DFT results

Crystal & Space group & System & experiment & Functional & Remark & Result \\
\hline
trigonal ordered Cd₀.₅Zn₀.₅Te & P3m1 & under biaxial strain of +0.5% in the (0001) plane & - & PET-MAD-S 1.6 (machine-learned potential) & - & energy relative to the unstrained structure 0.357 meV atom⁻¹; mean in-plane normal stress in the tension-positive convention 0.358 GPa \\
tetragonal AlIn₂N₄Y & I4/mmm & at 8 gigapascals & - & MACE-MPA-0+D3(BJ) (machine-learned potential) & without LO-TO splitting & highest optical phonon frequency at Γ 561 cm⁻¹ \\
trigonal ordered Hg₀.₅Zn₀.₅S & P3m1 & under biaxial strain of -1% in the (112̄0) plane & - & PBE & - & effective mass of electrons 0.08 m0 \\
orthorhombic Al₆CoPt₅ & Cmmm & - & - & PET-OMat-S (machine-learned potential) & - & lowest optical phonon frequency at Γ (imaginary shown as negative) -40.51 cm⁻¹ \\
tetragonal Si₂Tc₂Th & I4/mmm & under biaxial strain of -0.8% in the (001) plane & - & r2SCAN & - & unit-cell parameter a 4.252 Å; cell length c 9.812 Å; theoretical density 9.063 g/cm^3; average nearest-neighbour interatomic distance 2.585 Å; shortest Si–neighbor distance in the first coordination shell 2.420 Å; maximum first-shell Si–neighbour separation r_max 2.593 Å \\
tetragonal AgCl₂Cu & P4/mmm & - & - & r2SCAN+D3(BJ) & - & calculated direct band gap 1.346 eV \\
tetragonal Hf₂LiO₆Sb & I4̄2m & - & - & MACE-MPA-0 (machine-learned potential) & - & atomic volume 13.1 Å3/atom \\
cubic PdPt₃Sn₄Ti₄ & P4̄3m & in the Ti₄PdPt₃Ge₄ lattice & - & GLLB-SC & - & mh* (harmonic average over directions) 0.743 m0 \\
BaSb2 & P6/mmm & - & - & PET-MAD-S 1.6 (machine-learned potential) & - & Hill shear modulus 11.82 GPa; Hill-averaged Young's modulus 31.88 GPa; elastic constant C11 69.05 GPa; elastic constant C12 52.32 GPa; elastic constant C13 10.58 GPa; elastic constant C33 51.03 GPa \\
FeSb2 & Pnnm & -2.25% biaxial strain in the (010) plane & FeSb2 (Pnnm): a = 5.828, b = 6.533, c = 3.196 Å (300 K, synchrotron powder diffraction, on the paper's own axes); unstrained FeSb2 (seinajokite, marcasite type, Pnnm): density = 8.27 g/cm³ & PBEsol & - & unit-cell parameter a 5.646 Å; unit cell dimension b 6.487 Å; cell length c 3.048 Å; theoretical density 8.906 g/cm^3; average nearest-neighbour interatomic distance 2.516 Å; shortest Sb–neighbor distance in the first coordination shell 2.516 Å \\
rhombohedral CGeSiSn & R3m & - & - & rev-vdW-DF2 & - & density of states within about 0.2 eV of the Fermi energy 0.194 states/eV per atom \\
GaBi & R-3m & - & - & PBE & - & atomic volume 26.9 Å3/atom \\
rhombohedral As₆In₇P & R3m & - & - & SevenNet-0 (machine-learned potential) & - & lowest optical phonon frequency at Γ (imaginary shown as negative) 21.94 cm⁻¹ \\
MnCoAsCl & P3m1 & at 4 GPa & - & optB86b-vdW & - & density of states within about 0.2 eV of the Fermi energy 0.648 states/eV per atom; average electron speed at the Fermi level 2.281 10⁵ m/s; spin polarization around the Fermi energy -22.08 %; maximum local spin moment 2.667 μ_B \\
HfPtS2Se2 & P3m1 & - & - & PBE+D3(BJ) & - & calculated direct band gap 0.997 eV \\
trigonal ordered Ga₀.₇₅Al₀.₂₅N & P3m1 & - & - & GFN1-xTB (tight binding) & - & atomic volume 12.8 Å3/atom \\
half-Heusler CoNbSn & - & under biaxial strain of -0.75% in the (001) plane & - & PBEsol & - & energy relative to the unstrained structure 2.375 meV atom⁻¹; mean in-plane normal stress in the tension-positive convention -2.747 GPa \\
cubic strontium titanium trioxide & - & under biaxial strain of +1.5% in the (001) plane & - & PBEsol & doubtful & mh* (harmonic average over directions) 1.151 m0 \\
monoclinic MgMnOS & Cm & - & - & PBE & - & effective mass of electrons 0.29 m0 \\
trigonal CsF₆HfK & P3m1 & - & - & PBE & - & E_f -3.41 eV atom⁻¹ \\
cubic Mn₃GaN (manganese gallium nitride) & Pm3̄m & - & ordered moment = 2.34 μB (cubic, for Mn, 4.2 K) & r2SCAN & - & density of states within about 0.2 eV of the Fermi energy 0.594 states/eV per atom; spin polarization around the Fermi energy -44.12 %; maximum local spin moment 2.989 μ_B \\
In3Ga2AlAsN5 & P3m1 & at 4 GPa & - & PBEsol & - & dilatation ΔV/V -2.917 % \\
monoclinic GeO₈Si₂Zr & Pm & - & - & PET-OMAD-S (machine-learned potential) & without LO-TO splitting & highest optical phonon frequency at Γ 878 cm⁻¹ \\
orthorhombic Hf₄Si₈Ta₃Zr & Pmm2 & - & - & r2SCAN+D3(BJ) & - & calculated Eg 0.00 eV \\
rhombohedral CdO₄Sn₃ & R3m & at 1 gigapascals & - & rev-vdW-DF2 & - & unit-cell parameter a 3.799 Å; cell length c 34.14 Å; theoretical density 6.218 g/cm^3; average nearest-neighbour interatomic distance 2.200 Å; ⟨d⟩ from the Cd site to its 4 NNs 2.269 Å \\
Ru3Rh & P-6m2 & on the lattice of Ru3Co & - & r2SCAN & - & density of states within about 0.2 eV of the Fermi energy 0.762 states/eV per atom; average electron speed at the Fermi level 5.844 10⁵ m/s \\
GeS (germanium(II) sulfide) & - & atomically thin sheet & - & revPBE & - & ionization potential (IP) 5.04 eV \\
tetragonal GaN₆Sc₄Y & P4mm & - & - & PBE & doubtful: so small a gap may close between the k-points & calculated Eg 0.08 eV \\
monoclinic Mg₃Pb₃S₈Zn₂ & C2/m & in the Mg₃Cd₃Zn₂S₈ lattice & - & r2SCAN & - & average nearest-neighbour interatomic distance 2.545 Å; ⟨d⟩ from the Pb site to its 6 NNs 2.811 Å \\
SnGeSiO6 & P2 & - & - & r2SCAN+rVV10 & doubtful & mh* (harmonic average over directions) 2.770 m0 \\
orthorhombic ordered PbS₀.₇₅Se₀.₂₅ & Imm2 & - & - & PBE & doubtful & effective mass of electrons 0.15 m0 \\
high-temperature clinoenstatite (MgSiO3) & C2/c & +1.5% biaxial strain in the (001) plane & unstrained MgSiO3 (enstatite, Pbca): band gap = 8.8 eV (300 K, normal-incidence specular reflectance) & PBE0 & - & calculated Eg 7.28 eV \\